Calculated properties

Compound & Symmetry & Case & experimental value & Theory & Remark & Result \\
\hline
BaPbTi$_2$O$_6$ & Fm-3m, no. 225 & - & - & MACE-MPA-0+D3(BJ) (machine-learned potential) & - & Voigt–Reuss–Hill shear modulus 100.6 GPa; polycrystalline Young's modulus (Hill) 253.9 GPa; elastic stiffness c11 293.4 GPa; elastic stiffness c12 120.0 GPa; elastic stiffness c44 111.1 GPa; ν$_{VRH}$ 0.262 \\
Ge$_3$C & P6$_3$mc, no. 186 & - & - & DFT-PBE & - & lowest optical phonon frequency at Γ (imaginary shown as negative) 53.07 1/cm \\
Rb$_2$VTe$_3$O$_{12}$ & R-3m, no. 166 & - & - & PBE+U & - & highest spin moment of any atom 0.970 μB \\
MgAl$_2$S$_2$Se$_2$ & R-3m, no. 166 & -1.6% equibiaxial strain in (0001) & - & PBE+D3(BJ) & - & lattice strain Δd/d$_0$ of the (0001) planes 0.802 % \\
Hf$_2$Ta$_3$WC$_6$ & C2, no. 5 & +2% [100] uniaxial strain & - & SevenNet-l3i5 (machine-learned potential) & - & strain energy per atom 4.693 meV/atom; uniaxial stress σ (positive in tension) 6.533 GPa \\
Ga3PAs2 & P3m1 & - & - & DFT-PBE & - & average volume per atom 22.7 Å³/atom \\
Ta$_4$NbVC$_4$ & C2/m, no. 12 & - & - & DFT-PBE & - & average volume per atom 12.5 Å³/atom \\
Co$_2$SSb$_2$O & Pm, no. 6 & under biaxial strain of +1.5% in the (010) plane, other dimensions fixed & - & DFT-PBE & - & average distance from each atom to its closest neighbor 2.236 Å; min. S–1NN distance 2.241 Å; largest S–ligand distance in the first coordination shell 2.509 Å \\
W$_3$CrO$_{12}$ & Pmmm, no. 47 & - & - & DFT-PBEsol & - & DOS within ~0.4 eV of E$_F$ 0.370 states/eV per atom \\
TiCu & R-3m, no. 166 & - & - & EAM (force field) & doubtful: it relaxed to a cell whose proportions differ from the given one's by over 8%; without LO-TO splitting & highest optical phonon frequency at Γ 283 1/cm \\
ZrGe2SiO8 & Cmmm & +1.6% biaxial strain in the (001) plane & - & DFT-PBEsol & without LO-TO splitting & highest optical phonon frequency at Γ 810 1/cm \\
SrTi$_2$ZrO$_6$ & P4/mmm, no. 123 & - & - & DFT-r2SCAN & - & average volume per atom 11.5 Å³/atom \\
ordered Ge$_{0.5}$Si$_{0.5}$O$_2$ & P6$_3$, no. 173 & +1.5% [0001] uniaxial strain & - & DFT-PBEsol & - & hole effective mass m$_h$* harmonically averaged over directions 2.102 m_e; strain energy per atom 2.027 meV/atom; uniaxial stress σ (positive in tension) 2.704 GPa \\
WRe2S3Se3 & - & sheet, -1% biaxial strain in its plane & - & DFT-PBE & doubtful & E$_{vac}$ − E$_{CBM}$ 4.22 eV \\
cupric selenide & P4/nmm, no. 129 & - & CuSe (hexagonal CuSe, P63/mmc): highest zone-centre phonon = 262 cm⁻¹ (powder, micro-Raman spectroscopy) & PBE+D3(BJ) & without LO-TO splitting & highest optical phonon frequency at Γ 239 1/cm \\
CrTiHfN$_3$ & I4mm, no. 107 & - & - & RPBE & - & magnetic moment per atom 0.35 μ_B/atom \\